| Compound | Space group | Case | expt. | Method | Remark | Result |
|---|---|---|---|---|---|---|
| Chevrel phase Mo₆CaSe₈ | - | I-for-Se substitution (ISe) (next to 1 Ca and 3 Mo), 1 in every 16 substituted | - | DFT (PBEsol) | - | density of states within about 0.4 eV of the Fermi energy 0.395 states/eV per atom |
| Ag₃Pt | Pm3̄m | Fe-for-Ag substitution (FeAg), 16.7% Fe-doped | - | AM05 | - | density of states within about 0.4 eV of the Fermi energy 0.647 states/eV per atom; spin polarisation in the vicinity of the Fermi level -60.27 %; net magnetic moment of the simulation cell (spin only) 3.789 Bohr magnetons; maximum atom-resolved spin moment 3.198 Bohr magnetons |
| Ta10Ge7 | P-31m | Sn substituting for Ge (6-fold site), 1 in 14 | - | HISS | - | density of states within about 0.4 eV of the Fermi energy 0.367 states/eV per atom |
| PdNbGe | P6̄2m | neutral antisite Ge on the Pd sublattice (GePd), 27-site supercell | - | DFT (r2SCAN) | - | density of states within about 0.4 eV of the Fermi energy 0.604 states/eV per atom |
| Cu₅Rh₄ | I4/mmm | - | - | DFT (r2SCAN) | - | density of states within about 0.4 eV of the Fermi energy 1.044 states/eV per atom |
| Rh₇Mo | Fm3̄m | - | - | DFT (r2SCAN) | - | density of states within about 0.4 eV of the Fermi energy 1.104 states/eV per atom |
| iron disilicide (FeSi₂) | P4/mmm | Ga-for-Si substitution (GaSi), 1 in every 16 substituted | - | HISS | - | density of states within about 0.4 eV of the Fermi energy 0.052 states/eV per atom |
| AlB2-type manganese diboride | - | - | ordered moment 2.6 μB (for Mn, by neutron diffraction) | hybrid DFT (HSE06) | not the ground state; doubtful: it relaxed to a cell whose proportions differ from the given one's by over 8% | density of states within about 0.4 eV of the Fermi energy 0.272 states/eV per atom; spin polarisation in the vicinity of the Fermi level 22.35 %; maximum atom-resolved spin moment 3.988 Bohr magnetons |
| CuCsF₃ | I4/mcm | neutral Cu monovacancy (VCu), 30-site supercell | - | hybrid DFT (HSE06) | - | density of states within about 0.4 eV of the Fermi energy 0.208 states/eV per atom |
| Ir₆CrV | P6̄m2 | - | - | MS-B86bl | - | density of states within about 0.4 eV of the Fermi energy 0.619 states/eV per atom |
| W₂TaB₄ | Immm | - | - | SCAN+rVV10 | - | density of states within about 0.4 eV of the Fermi energy 0.295 states/eV per atom |
| AgTiZr | Cm | - | - | rMS-RPBEl | - | density of states within about 0.4 eV of the Fermi energy 0.782 states/eV per atom |
| In₂Zn₂Mg₂Sr | R3̄m | - | - | DFT-LDA | - | density of states within about 0.4 eV of the Fermi energy 0.321 states/eV per atom |
| TiTaRu2 | Cmmm | V substituting for Ti (site 2 of 2), 1 in 6 | - | DFT (PBEsol) | - | density of states within about 0.4 eV of the Fermi energy 0.846 states/eV per atom |
| VPd5As | P4/mmm | Sn substituting for As, 1 in 4 | - | hybrid DFT (HSE06) | - | density of states within about 0.4 eV of the Fermi energy 0.223 states/eV per atom; spin polarisation in the vicinity of the Fermi level 31.45 %; net magnetic moment of the simulation cell (spin only) 8.056 Bohr magnetons; maximum atom-resolved spin moment 1.996 Bohr magnetons |
| SnPt₈ | I4/mmm | - | - | optPBE-vdW | - | density of states within about 0.4 eV of the Fermi energy 1.013 states/eV per atom |